gamma′-Fe$_{4}$N / LDA / lattice constant a: 3.622 Å; vs measured: a = 3.799 Å (powder, X-ray diffraction)